Computed values

DFT (PBE) gives orthorhombic potassium niobate in Amm2, #38 (-2% uniaxial deformation along [100]) a longest distance from O to its first shell of neighbours of 1.977 Å and a mean transverse strain of 1.031 %.

DFT (PBEsol) predicts that orthorhombic Sr4ZrTi3O12 in Pmmm, #47 ((010)-plane biaxial strain: +1%) has an energy relative to the unstrained cell of 2.464 meV/atom and a mean in-plane stress, positive in tension of 3.401 GPa.

DFT (r2SCAN) gives tetragonal Zn3Ge2 in P4/mbm, #127 a volume of 17.4 Å³ per atom.

DFT (r2SCAN) gives triclinic lithium manganese(III) oxide in P-1, #2 ((001)-plane biaxial strain: -3%) a magnetic moment of 0.00 μB per atom.

MEAM (force field) predicts that tetragonal FeCoNi in I4mm, #107 (P = 8 GPa) has a volume of 10.9 Å³ per atom.

DFT (r2SCAN) gives L12 TiRh3 a density of states within about 0.2 eV of the Fermi level of 0.809 states/eV per atom and a mean Fermi velocity of 4.427 10⁵ m/s.

optB88-vdW gives trigonal PbPtS4 in P-3m1, #164 a bulk modulus of 45 GPa.

DFT (PBE) predicts that NaBiH6 in R-3 (+0.75% biaxial strain in the (0001) plane) (remark: doubtful) has a lattice constant a of 5.123 Å and a lattice constant c of 14.83 Å.

PET-OMAD-S (machine-learned potential) predicts that orthorhombic Li7Sn2 in Cmmm, #65 (+1% uniaxial deformation along [010]) has a volume of 17.3 Å³ per atom. As measured, unstrained Li7Sn2 (Cmmm) has a volume of 17.84 Å³/atom (diffraction).

r2SCANh gives rhombohedral lanthanum indate in R-3c, #167 (+2% uniaxial deformation along [0001]) a calculated band gap of 4.48 eV.

DFT (PBEsol) gives HfZrO4 in P-4m2 (+2.4% biaxial strain in the (001) plane) (remark: without LO-TO splitting) a highest zone-center phonon of 638 cm⁻¹.

TPSS gives rhombohedral AlRe3 in R-3m, #166 a density of states within about 0.2 eV of the Fermi level of 0.721 states/eV per atom and a mean Fermi velocity of 4.743 10⁵ m/s.